Relaxed structures from a DFT study of P on O's site in SnO2 (P42/mnm)

They can include metastable forms and reference structures, such as a clean host or a free molecule. Learned potentials proposed many of the starting structures, and made any amorphous part.

A periodic cell (O47PSn24, charge +7), relaxed in r2SCAN with forces of up to 0.28 eV/Å left:
72
Lattice="9.5187 0 0 0 9.5187 0 0 0 9.6027" pbc="T T T"
O 6.302 1.4 0.035
Sn 4.721 4.814 0.007
O 6.22 6.208 0.007
O 1.245 6.583 0.041
O 3.192 8.104 0.028
O 7.981 8.124 0.049
Sn 0.334 8.632 0.043
Sn 4.735 9.463 0.032
O 8.313 3.033 0.055
Sn 9.486 5.019 0.135
O 0.878 1.359 0.227
O 0.939 3.923 1.529
O 3.788 0.96 1.575
O 5.633 3.897 1.574
O 3.8 5.631 1.598
O 5.584 8.583 1.629
Sn 2.406 2.45 1.667
Sn 6.888 2.413 1.673
O 8.479 5.699 1.687
Sn 2.513 7.127 1.731
Sn 7.008 7.151 1.666
O 1.045 8.651 1.825
O 8.127 3.152 3.082
O 8.046 8.202 3.149
Sn 4.685 0.008 3.235
O 6.25 1.355 3.213
O 1.335 1.535 3.162
O 3.28 3.348 3.232
Sn 9.503 4.73 3.217
Sn 4.756 4.789 3.243
O 1.438 6.181 3.209
O 6.189 6.245 3.254
O 3.288 8.058 3.307
Sn 0.094 9.459 3.385
O 8.549 5.73 4.75
O 3.771 0.937 4.821
Sn 2.327 2.403 4.787
Sn 7.177 2.369 4.78
O 5.739 3.822 4.775
O 3.856 5.697 4.809
Sn 2.342 7.028 4.846
Sn 7.152 7.224 4.807
O 5.675 8.593 4.784
O 8.667 0.965 4.865
O 0.797 3.79 4.852
O 0.962 8.534 4.908
O 6.211 1.332 6.293
O 3.311 3.44 6.283
Sn 4.827 4.82 6.347
Sn 9.35 4.813 6.343
Sn 0.053 0.022 6.406
O 6.292 6.205 6.408
O 3.317 7.987 6.378
Sn 4.725 9.429 6.354
O 1.5 1.509 6.494
O 7.974 3.292 6.492
O 1.429 6.086 6.503
O 8.092 8.123 6.497
Sn 2.726 2.442 7.847
Sn 6.793 2.3 7.886
O 1.091 8.661 7.882
O 3.96 0.931 8.012
O 5.545 3.803 8.03
O 3.813 5.621 8.008
Sn 2.493 7.102 7.957
Sn 7.072 7.153 8.008
O 5.639 8.584 8.021
O 8.692 1.187 8.076
O 8.586 5.613 8.069
O 0.744 3.363 8.287
P 9.453 2.205 8.96
O 3.207 3.278 9.586

A periodic cell (O47PSn24, charge +2, atomic moments summing to 0.7 μB), relaxed in r2SCAN with forces of up to 0.25 eV/Å left:
72
Lattice="9.5187 0 0 0 9.5187 0 0 0 9.6027" pbc="T T T"
Sn 4.957 0.07 0.004
P 1.967 0.538 0.018
O 3.258 3.383 0
O 8.042 3.371 -0.001
Sn 0.026 4.755 0.001
Sn 4.758 4.788 -0.001
O 1.552 6.227 0.002
O 7.849 8.036 -0.001
O 2.918 8.698 0.004
O 8.634 0.985 1.61
O 4.063 1.06 1.618
Sn 7.156 2.436 1.62
O 0.93 3.763 1.576
O 5.614 3.808 1.604
O 8.681 5.716 1.604
O 3.871 5.795 1.582
Sn 7.111 7.057 1.632
O 5.582 8.471 1.578
Sn 2.522 2.459 1.681
Sn 2.288 7.088 1.69
O 0.769 8.428 1.675
Sn 9.504 0.01 3.211
O 1.543 1.397 3.175
O 6.287 1.403 3.195
O 8.03 3.349 3.212
Sn 0.011 4.72 3.216
Sn 4.77 4.795 3.219
O 6.267 6.156 3.226
O 3.238 8.132 3.173
O 7.983 8.117 3.182
Sn 4.798 9.5 3.213
O 3.292 3.39 3.266
O 1.512 6.105 3.261
O 3.888 0.944 4.803
O 8.648 0.983 4.801
Sn 2.379 2.337 4.802
Sn 7.122 2.377 4.801
O 0.881 3.734 4.802
O 5.655 3.81 4.801
O 8.646 5.709 4.8
O 3.899 5.782 4.8
Sn 7.18 7.143 4.8
Sn 2.389 7.168 4.801
O 5.641 8.521 4.803
O 0.877 8.556 4.798
O 3.293 3.391 6.336
O 1.515 6.1 6.339
Sn 9.505 0.004 6.387
O 1.54 1.4 6.435
O 6.277 1.408 6.409
O 8.028 3.35 6.39
Sn 0.009 4.721 6.385
Sn 4.769 4.797 6.383
O 6.266 6.156 6.375
O 3.233 8.134 6.433
O 7.976 8.12 6.416
Sn 4.794 9.5 6.394
Sn 2.52 2.467 7.922
Sn 2.282 7.089 7.913
O 0.747 8.405 7.917
O 8.628 0.988 7.979
O 4.044 1.055 7.996
Sn 7.154 2.438 7.98
O 0.928 3.764 8.028
O 5.612 3.809 7.997
O 8.679 5.713 7.998
O 3.868 5.796 8.021
Sn 7.111 7.059 7.968
O 5.581 8.475 8.029
O 6.402 1.423 9.601
O 6.276 6.113 9.601
Sn 9.21 9.405 9.59

A periodic cell (O95PSn48, charge +7), relaxed in r2SCAN with forces of up to 0.12 eV/Å left:
144
Lattice="-9.5187 -9.5187 0 9.5187 -9.5187 0 0 -9.5187 9.6027" pbc="T T T"
O 1.552 -12.86 -0.001
O -3.288 -12.846 0.004
O -1.396 -11.072 0.013
O -6.305 -10.933 0.004
O 7.951 -10.835 0.021
Sn -4.733 -9.553 0.013
Sn 0.029 -9.537 0.016
O 6.316 -8.079 0.02
O 1.251 -2.969 0
Sn 0.339 -1.036 0.007
O -1.169 -16.048 0.06
Sn 0.018 -14.041 0.135
O 0.845 -17.759 0.212
O 0.965 -5.596 1.539
O 0.917 -15.211 1.566
O -3.826 -15.113 1.578
O -5.672 -13.365 1.597
O 3.829 -13.398 1.586
Sn -2.416 -11.875 1.62
Sn 2.429 -11.892 1.613
Sn 7.051 -11.921 1.62
O -3.899 -10.471 1.615
O 0.949 -10.474 1.587
O 5.673 -10.425 1.589
O -5.788 -8.641 1.573
O -0.926 -8.604 1.571
O 3.914 -8.517 1.589
Sn -2.39 -7.16 1.568
Sn 2.39 -7.106 1.565
O -3.876 -5.722 1.578
O -0.913 -3.745 1.571
Sn -2.616 -16.617 1.686
Sn 2.407 -16.632 1.684
O -1.031 -13.431 1.682
Sn -7.01 -11.918 1.702
O -8.499 -10.416 1.807
O -1.457 -20.401 3.145
O -1.376 -15.905 3.119
Sn 0.016 -9.515 3.143
O 1.46 -8.044 3.14
O -1.458 -6.194 3.139
Sn 0 -4.757 3.144
O -3.23 -17.688 3.227
O 1.35 -17.553 3.199
O -6.205 -15.695 3.169
O 3.286 -15.742 3.248
Sn -4.749 -14.25 3.236
Sn 0.007 -14.313 3.247
Sn 4.771 -14.3 3.191
O 1.45 -12.858 3.161
O -8.044 -12.843 3.219
O -3.31 -12.805 3.214
O 6.211 -12.819 3.217
O -1.451 -10.953 3.188
O 3.318 -10.989 3.194
Sn -4.776 -9.506 3.218
Sn 4.721 -9.53 3.199
O -3.316 -8.072 3.167
O -6.207 -10.983 3.289
Sn 0.109 -19.146 3.424
O 8.576 -13.313 4.72
O 0.965 -10.439 4.727
Sn -2.359 -7.132 4.72
Sn 2.367 -7.133 4.719
Sn -2.386 -21.388 4.799
O -5.666 -18.089 4.802
O 3.774 -18.133 4.797
Sn -2.329 -16.683 4.839
O -3.768 -15.217 4.771
O 0.893 -15.227 4.834
O 5.699 -15.217 4.791
O -5.644 -13.359 4.825
O -0.939 -13.359 4.804
O 3.841 -13.361 4.767
Sn -2.353 -11.854 4.79
Sn 2.375 -11.934 4.755
O -3.847 -10.45 4.799
O 5.708 -10.441 4.766
O -0.865 -8.542 4.766
O 0.852 -5.712 4.799
O -0.89 -18.152 4.875
Sn 2.36 -16.654 4.853
Sn -7.134 -11.998 4.859
O 0.961 -20.053 4.956
Sn -0.139 -23.765 6.296
O 6.207 -17.682 6.258
O -6.206 -15.629 6.264
Sn 4.754 -14.257 6.347
O 3.359 -10.991 6.319
Sn 0.076 -9.513 6.27
O -1.423 -20.55 6.431
O 3.301 -20.559 6.422
Sn -4.7 -19.08 6.363
Sn 4.694 -19.087 6.372
O -3.288 -17.606 6.406
O 1.462 -17.591 6.449
O 8.001 -15.763 6.438
O -1.456 -15.721 6.436
O 3.316 -15.713 6.413
Sn -4.667 -14.256 6.385
Sn -0.009 -14.245 6.422
O 6.262 -12.863 6.404
O -3.268 -12.794 6.385
O 1.464 -12.802 6.388
O -1.434 -10.876 6.439
O 1.508 -8.02 6.418
O 1.447 -22.493 6.48
Sn 0.013 -19.059 6.507
Sn 6.788 -16.726 7.847
Sn -6.783 -16.632 7.822
O 1.071 -10.358 7.835
Sn 2.511 -11.906 7.9
O 3.834 -22.933 7.997
Sn -2.386 -21.43 8.014
Sn 2.411 -21.439 8.007
O -3.86 -20.014 8.008
O 0.941 -20.017 8.046
O 5.697 -19.906 7.997
O -5.685 -18.228 7.996
O 3.945 -18.023 7.994
O 8.681 -17.843 8.011
Sn -2.38 -16.689 8.011
Sn 2.385 -16.624 8.011
O -3.927 -15.3 7.997
O 0.959 -15.109 8.028
O 5.678 -15.139 8.015
O 3.851 -13.357 7.99
O -0.913 -13.249 8.014
Sn -2.436 -11.874 7.977
O -0.911 -23.044 8.051
O -0.934 -18.143 8.052
O 0.767 -25.28 8.28
P -0.068 -26.415 8.946
Sn -4.786 -23.748 9.593
O 3.319 -20.51 9.596
Sn 4.721 -19.054 9.601
O -3.332 -17.603 9.595
O 1.489 -17.584 9.591
O -6.315 -15.825 9.579
O -1.503 -15.714 9.584
O 3.335 -15.703 9.592
Sn -4.749 -14.286 9.599
Sn -0.068 -14.278 9.587
O -3.308 -12.814 9.579

A periodic cell (O95PSn48, charge +6, atomic moments summing to 0.7 μB), relaxed in r2SCAN with forces of up to 0.15 eV/Å left:
144
Lattice="-9.5187 -9.5187 0 9.5187 -9.5187 0 0 -9.5187 9.6027" pbc="T T T"
Sn -4.733 -14.28 0.013
O -3.271 -12.851 0.01
O -1.388 -11.067 0.01
O -6.274 -10.944 0.008
O 7.957 -10.84 0.016
Sn -4.728 -9.548 0.018
Sn 0.022 -9.523 0.007
O 1.258 -2.961 0.004
Sn 0.344 -1.007 0.018
Sn 0.005 -14.028 0.135
O 0.905 -17.713 0.159
O 0.968 -5.592 1.538
O -3.762 -15.199 1.588
O 0.909 -15.198 1.567
O -5.642 -13.389 1.596
O 3.827 -13.389 1.587
Sn -2.407 -11.869 1.623
Sn 2.429 -11.88 1.611
Sn 7.049 -11.91 1.623
O -3.879 -10.455 1.616
O 0.948 -10.462 1.576
O 5.68 -10.402 1.593
O -5.778 -8.625 1.572
O -0.933 -8.6 1.568
O 3.883 -8.538 1.591
Sn -2.391 -7.153 1.574
Sn 2.394 -7.106 1.564
O -3.871 -5.713 1.579
O -0.917 -3.746 1.571
Sn -2.492 -16.735 1.713
Sn 2.41 -16.612 1.681
O -1.014 -13.402 1.692
Sn -6.989 -11.933 1.693
O -8.469 -10.407 1.808
Sn 0.016 -9.508 3.138
O 1.454 -8.036 3.14
O -1.451 -6.191 3.139
Sn 0.006 -4.748 3.144
O -1.471 -20.422 3.154
O 1.366 -17.515 3.2
O -1.396 -15.823 3.206
O -6.2 -15.703 3.17
O 3.299 -15.728 3.246
Sn -4.714 -14.284 3.227
Sn 4.776 -14.292 3.195
O -8.032 -12.847 3.204
O -3.299 -12.806 3.213
O 1.456 -12.847 3.164
O 6.207 -12.82 3.216
O 3.322 -10.986 3.196
O -1.449 -10.943 3.191
Sn -4.775 -9.497 3.215
Sn 4.717 -9.517 3.207
O -3.315 -8.062 3.171
O -3.308 -17.631 3.302
Sn 0.007 -14.299 3.263
O -6.182 -10.989 3.271
Sn 0.033 -19.057 3.353
O 8.577 -13.318 4.722
O 0.97 -10.437 4.723
Sn -2.352 -7.126 4.724
Sn 2.367 -7.129 4.721
Sn -2.383 -21.387 4.798
O -5.69 -18.101 4.819
O 3.779 -18.124 4.793
O -3.781 -15.19 4.809
O 0.917 -15.196 4.85
O 5.706 -15.209 4.797
O 3.844 -13.357 4.774
O -5.652 -13.347 4.801
O -0.92 -13.325 4.824
Sn -7.149 -11.965 4.834
Sn 2.382 -11.929 4.762
Sn -2.352 -11.844 4.793
O -3.844 -10.44 4.796
O 5.701 -10.446 4.774
O -0.86 -8.542 4.767
O 0.859 -5.706 4.795
O 0.939 -20.005 4.879
O -0.921 -18.127 4.886
Sn -2.348 -16.649 4.867
Sn 2.365 -16.644 4.851
Sn -0.123 -23.761 6.297
O 6.207 -17.672 6.255
O -6.209 -15.619 6.267
O 3.369 -10.998 6.334
Sn 0.09 -9.515 6.274
O -1.417 -20.548 6.427
O 3.287 -20.54 6.405
Sn -4.698 -19.08 6.368
Sn 4.696 -19.079 6.369
O -3.309 -17.585 6.429
O 1.456 -17.575 6.442
O 8.015 -15.758 6.431
O 3.324 -15.713 6.419
Sn -4.692 -14.222 6.384
Sn -0.003 -14.236 6.432
Sn 4.755 -14.249 6.358
O 6.261 -12.854 6.407
O -3.272 -12.778 6.388
O 1.478 -12.801 6.399
O -1.432 -10.865 6.442
O 1.521 -8.027 6.415
O 1.443 -22.461 6.462
Sn 0.017 -19.052 6.475
O -1.456 -15.7 6.459
Sn 6.808 -16.723 7.848
Sn -6.772 -16.631 7.826
O 1.081 -10.37 7.839
Sn 2.525 -11.919 7.918
O -0.9 -23.022 8.039
O 3.824 -22.911 8
Sn -2.377 -21.428 8.013
Sn 2.406 -21.418 7.999
O -3.845 -20.005 8.013
O 0.939 -19.998 8.034
O 5.684 -19.912 7.991
O -5.687 -18.234 8.003
O -0.939 -18.139 8.035
O 3.914 -18.037 7.983
O 8.709 -17.838 7.995
Sn -2.381 -16.676 8.017
Sn 2.381 -16.623 8.01
O -3.928 -15.278 7.995
O 0.966 -15.098 8.039
O 5.699 -15.133 8
O 3.867 -13.373 8.021
O -0.91 -13.24 8.021
Sn -2.433 -11.863 7.98
O 0.804 -25.252 8.224
P -0.034 -26.383 8.9
O -1.142 -25.52 9.583
O 1.55 -22.368 9.595
O 6.208 -22.322 9.583
O 3.322 -20.502 9.593
Sn 4.725 -19.035 9.597
O -3.333 -17.59 9.597
O 1.475 -17.571 9.59
O 6.287 -17.591 9.582
O -6.299 -15.807 9.581
O -1.498 -15.706 9.594
O 3.349 -15.718 9.59
Sn -4.749 -14.274 9.599
Sn -0.064 -14.267 9.591

A periodic cell (O47PSn24, charge +7), relaxed in HSE06 with forces of up to 0.12 eV/Å left:
72
Lattice="9.5187 0 0 0 9.5187 0 0 0 9.6027" pbc="T T T"
O 6.287 1.44 0.031
Sn 4.717 4.824 0.004
O 6.22 6.217 0.005
O 1.247 6.584 0.04
O 3.204 8.09 0.027
O 8.001 8.101 0.041
Sn 0.334 8.616 0.047
Sn 4.738 9.465 0.032
O 8.319 3.023 0.071
Sn 9.497 5.017 0.134
O 0.859 1.345 0.23
O 0.938 3.931 1.534
O 3.782 0.951 1.575
O 5.618 3.909 1.574
O 3.801 5.635 1.6
O 5.601 8.597 1.624
Sn 2.406 2.45 1.67
Sn 6.864 2.436 1.675
O 8.495 5.698 1.676
Sn 2.515 7.127 1.73
Sn 7.018 7.15 1.661
O 1.03 8.635 1.814
O 8.105 3.164 3.083
Sn 4.685 0.006 3.233
O 6.24 1.375 3.205
O 1.344 1.523 3.166
O 3.275 3.337 3.235
Sn 9.506 4.738 3.215
Sn 4.752 4.789 3.248
O 1.451 6.186 3.214
O 6.19 6.252 3.244
O 8.051 8.195 3.152
O 3.294 8.047 3.3
Sn 0.106 9.44 3.391
O 8.549 5.732 4.748
O 3.775 0.927 4.82
Sn 2.327 2.397 4.792
Sn 7.173 2.369 4.776
O 0.799 3.804 4.849
O 5.733 3.828 4.777
O 3.856 5.686 4.814
Sn 2.354 7.03 4.846
Sn 7.144 7.227 4.802
O 5.676 8.604 4.785
O 8.669 0.948 4.86
O 0.964 8.535 4.913
O 6.206 1.358 6.304
O 3.314 3.416 6.3
Sn 4.823 4.817 6.35
Sn 9.348 4.827 6.333
Sn 0.054 0.014 6.409
O 6.285 6.214 6.406
O 3.321 7.987 6.383
Sn 4.735 9.432 6.356
O 1.508 1.499 6.49
O 7.969 3.301 6.478
O 1.434 6.095 6.498
O 8.088 8.118 6.493
Sn 6.796 2.319 7.881
Sn 2.721 2.425 7.851
O 1.074 8.651 7.897
O 3.949 0.92 8.011
O 5.555 3.818 8.031
O 3.813 5.627 8.009
Sn 2.495 7.105 7.955
Sn 7.067 7.151 8.005
O 5.647 8.593 8.024
O 8.685 1.207 8.065
O 8.602 5.603 8.071
O 0.746 3.34 8.299
P 9.446 2.199 8.969
O 3.204 3.261 9.582

A periodic cell (O47PSn24, charge +6, net moment 1 μB), relaxed in HSE06 with forces of up to 0.14 eV/Å left:
72
Lattice="9.5187 0 0 0 9.5187 0 0 0 9.6027" pbc="T T T"
O 6.281 1.43 0.015
O 8.341 3.047 0.046
Sn 4.733 4.795 0.015
O 6.214 6.205 0.008
O 1.252 6.587 0.037
O 3.236 8.072 0.023
O 7.988 8.079 0.038
Sn 4.747 9.464 0.032
Sn 9.496 5.032 0.139
Sn 0.304 8.668 0.062
O 0.911 1.382 0.192
O 0.943 3.936 1.534
O 3.779 0.942 1.574
O 5.65 3.861 1.578
O 3.809 5.618 1.602
O 5.611 8.606 1.631
Sn 6.927 2.376 1.689
Sn 2.417 2.457 1.669
O 8.492 5.699 1.684
Sn 2.519 7.12 1.72
Sn 7.007 7.138 1.664
O 1.06 8.63 1.813
O 8.1 3.196 3.129
Sn 4.681 0.009 3.238
O 6.206 1.395 3.245
O 1.352 1.55 3.164
O 3.29 3.332 3.239
Sn 9.508 4.74 3.222
Sn 4.765 4.768 3.247
O 1.455 6.177 3.208
O 6.182 6.236 3.249
O 8.028 8.161 3.161
O 3.315 8.032 3.293
Sn 0.034 9.501 3.33
O 3.765 0.917 4.827
Sn 2.33 2.394 4.794
Sn 7.16 2.384 4.798
O 5.722 3.837 4.802
O 3.839 5.686 4.808
O 8.553 5.731 4.76
Sn 2.339 7.049 4.832
Sn 7.141 7.216 4.807
O 0.942 8.559 4.846
O 5.672 8.596 4.79
O 8.648 0.961 4.879
O 0.814 3.811 4.86
O 6.191 1.363 6.316
O 3.31 3.41 6.307
Sn 9.357 4.827 6.342
Sn 4.797 4.83 6.356
O 6.27 6.215 6.408
O 3.304 7.995 6.379
Sn 4.732 9.429 6.359
Sn 0.067 9.51 6.385
O 1.509 1.485 6.483
O 7.971 3.309 6.49
O 1.428 6.114 6.492
O 8.088 8.109 6.491
Sn 6.8 2.326 7.888
Sn 2.714 2.413 7.855
O 1.061 8.647 7.906
O 3.935 0.903 8.013
O 5.558 3.825 8.022
O 3.805 5.624 8.024
Sn 2.487 7.109 7.961
Sn 7.068 7.141 8.004
O 5.646 8.582 8.017
O 8.7 1.21 8.066
O 8.599 5.608 8.07
O 0.761 3.359 8.264
P 9.465 2.218 8.945
O 3.216 3.259 9.581

A periodic cell (O47PSn24, charge +7), relaxed in DD-RSH-CAM with forces of up to 0.13 eV/Å left:
72
Lattice="9.5187 0 0 0 9.5187 0 0 0 9.6027" pbc="T T T"
O 6.271 1.476 0.023
Sn 4.714 4.825 0.002
O 6.211 6.223 0.005
O 1.258 6.58 0.04
O 3.209 8.084 0.028
O 8.013 8.056 0.038
Sn 4.74 9.469 0.03
O 8.333 3.011 0.079
Sn 9.507 5.013 0.139
Sn 0.34 8.591 0.053
O 0.82 1.316 0.236
O 0.94 3.925 1.543
O 3.782 0.941 1.576
O 5.604 3.92 1.575
O 3.802 5.636 1.598
O 5.622 8.618 1.618
Sn 2.415 2.447 1.681
Sn 6.85 2.455 1.674
O 8.502 5.697 1.674
Sn 2.519 7.127 1.735
Sn 7.017 7.146 1.661
O 1.021 8.614 1.824
O 8.085 3.183 3.088
Sn 4.694 0.005 3.233
O 6.228 1.396 3.204
O 1.36 1.509 3.172
O 3.276 3.336 3.237
Sn 9.508 4.748 3.214
Sn 4.749 4.795 3.25
O 1.458 6.191 3.218
O 6.185 6.261 3.242
O 8.056 8.181 3.159
O 3.306 8.046 3.296
Sn 0.114 9.427 3.401
O 8.546 5.736 4.742
O 3.782 0.923 4.816
Sn 2.339 2.397 4.792
Sn 7.163 2.376 4.774
O 0.806 3.812 4.843
O 5.725 3.839 4.777
O 3.851 5.683 4.815
Sn 2.364 7.04 4.846
Sn 7.136 7.224 4.804
O 5.685 8.614 4.787
O 8.659 0.94 4.857
O 0.969 8.538 4.921
O 6.193 1.38 6.304
O 3.321 3.402 6.305
Sn 4.816 4.817 6.349
Sn 9.352 4.839 6.318
Sn 0.051 0.011 6.407
O 6.275 6.223 6.407
O 3.328 7.99 6.382
Sn 4.739 9.438 6.355
O 1.507 1.494 6.477
O 7.967 3.314 6.46
O 1.438 6.108 6.492
O 8.086 8.111 6.495
Sn 2.712 2.413 7.847
Sn 6.801 2.341 7.871
Sn 2.5 7.113 7.948
O 1.056 8.639 7.895
O 3.932 0.901 8.01
O 8.68 1.238 8.046
O 5.564 3.84 8.027
O 3.809 5.627 8.012
Sn 7.06 7.149 8.004
O 5.658 8.608 8.025
O 8.619 5.582 8.069
O 0.756 3.304 8.328
P 9.439 2.186 8.98
O 3.199 3.24 9.583

A periodic cell (O47PSn24, charge +6, net moment 1 μB), relaxed in DD-RSH-CAM with forces of up to 0.12 eV/Å left:
72
Lattice="9.5187 0 0 0 9.5187 0 0 0 9.6027" pbc="T T T"
O 6.267 1.464 0.011
O 8.355 3.038 0.045
Sn 4.724 4.805 0.013
O 6.207 6.211 0.009
O 1.263 6.583 0.037
O 8.002 8.031 0.035
O 3.237 8.07 0.024
Sn 4.748 9.466 0.031
Sn 9.503 5.03 0.142
Sn 0.305 8.655 0.067
O 0.89 1.371 0.189
O 0.941 3.934 1.542
O 3.782 0.936 1.576
O 5.633 3.876 1.579
O 3.809 5.625 1.601
O 5.625 8.618 1.627
Sn 6.908 2.395 1.69
Sn 2.419 2.452 1.678
O 8.5 5.699 1.683
Sn 2.519 7.122 1.726
Sn 7.008 7.135 1.667
O 1.045 8.607 1.821
O 8.08 3.211 3.127
Sn 4.688 0.008 3.239
O 6.196 1.409 3.241
O 1.368 1.531 3.17
O 3.29 3.333 3.239
Sn 9.508 4.746 3.225
Sn 4.757 4.777 3.249
O 1.462 6.181 3.214
O 6.176 6.242 3.248
O 8.033 8.149 3.168
O 3.321 8.033 3.291
Sn 0.047 9.483 3.348
O 3.775 0.913 4.825
Sn 2.338 2.39 4.791
Sn 7.154 2.386 4.793
O 5.714 3.844 4.798
O 3.838 5.685 4.813
O 8.549 5.73 4.758
Sn 2.349 7.055 4.833
Sn 7.137 7.213 4.807
O 5.677 8.602 4.792
O 8.64 0.953 4.874
O 0.821 3.815 4.854
O 0.95 8.557 4.858
O 6.182 1.383 6.318
O 3.318 3.395 6.31
Sn 9.363 4.833 6.329
Sn 4.795 4.823 6.354
O 6.261 6.222 6.407
O 3.31 7.998 6.381
Sn 4.739 9.433 6.358
Sn 0.06 9.511 6.379
O 1.514 1.478 6.474
O 7.966 3.318 6.475
O 1.434 6.123 6.487
O 8.085 8.102 6.493
Sn 6.806 2.346 7.882
Sn 2.709 2.401 7.854
O 1.039 8.633 7.901
O 3.929 0.89 8.013
O 5.558 3.841 8.024
O 3.805 5.628 8.021
Sn 2.49 7.115 7.956
Sn 7.061 7.138 8.003
O 5.655 8.594 8.021
O 8.701 1.238 8.053
O 8.614 5.595 8.065
O 0.765 3.333 8.277
P 9.463 2.213 8.949
O 3.213 3.244 9.582

A periodic cell (O47PSn24, charge +6, atomic moments summing to 0.7 μB), relaxed in r2SCAN with forces of up to 0.25 eV/Å left:
72
Lattice="9.5187 0 0 0 9.5187 0 0 0 9.6027" pbc="T T T"
O 6.284 1.408 0.009
O 8.34 3.05 0.042
Sn 4.739 4.782 0.019
O 6.207 6.208 0.011
O 1.251 6.593 0.038
O 3.231 8.08 0.029
O 7.971 8.101 0.043
Sn 4.749 9.463 0.031
Sn 9.485 5.035 0.141
Sn 0.307 8.686 0.072
O 0.908 1.375 0.197
O 0.951 3.93 1.526
O 3.777 0.94 1.571
O 5.673 3.847 1.577
O 3.804 5.604 1.602
O 5.619 8.614 1.634
Sn 6.956 2.34 1.689
Sn 2.424 2.456 1.671
O 8.479 5.697 1.692
Sn 2.52 7.117 1.726
Sn 7.002 7.139 1.668
O 1.081 8.641 1.83
O 8.125 3.189 3.126
Sn 4.684 0.009 3.241
O 1.335 1.559 3.152
O 3.299 3.335 3.24
Sn 9.508 4.735 3.225
Sn 4.773 4.761 3.243
O 1.445 6.169 3.202
O 8.03 8.16 3.154
Sn 0.015 0.001 3.32
O 6.206 1.386 3.258
O 6.176 6.235 3.257
O 3.325 8.031 3.298
O 3.757 0.923 4.827
Sn 2.328 2.391 4.785
Sn 7.164 2.392 4.797
O 5.733 3.837 4.805
O 3.83 5.686 4.802
O 8.548 5.731 4.756
Sn 2.329 7.052 4.829
Sn 7.146 7.216 4.81
O 0.942 8.56 4.832
O 5.681 8.598 4.789
O 8.633 0.975 4.882
O 0.818 3.796 4.864
O 6.183 1.357 6.304
O 3.309 3.42 6.293
Sn 9.36 4.821 6.342
Sn 4.798 4.833 6.354
O 6.272 6.216 6.409
O 3.303 7.995 6.375
Sn 4.725 9.43 6.356
Sn 0.065 9.511 6.372
O 1.492 1.491 6.482
O 7.979 3.308 6.5
O 1.421 6.113 6.502
O 8.097 8.109 6.497
Sn 2.711 2.424 7.847
Sn 6.796 2.315 7.884
O 1.075 8.665 7.902
O 3.917 0.892 8.017
O 5.566 3.832 8.021
O 3.796 5.61 8.028
Sn 2.491 7.112 7.965
Sn 7.07 7.144 8.008
O 5.654 8.592 8.014
O 8.699 1.206 8.066
O 8.578 5.607 8.069
O 0.763 3.361 8.268
P 9.464 2.215 8.948
O 3.224 3.268 9.582
